## orthorhombic Cs$_{2}$Ge$_{3}$Te$_{8}$Zn (space group P2$_{1}$2$_{1}$2$_{1}$)
r2SCANh results
computed bandgap: 1.31 eV
lab value: band gap = 1.07 eV (orthorhombic)

## Ni3Ti-type Pd$_{3}$Ti
MACE-MPA-0 (a learned potential that was trained on PBE), at its own relaxed structure and not DFT's results
ΔE$_{f}$: -0.64 eV/atom
lab value: formation enthalpy = -260 kJ/mol (powder, direct synthesis calorimetry)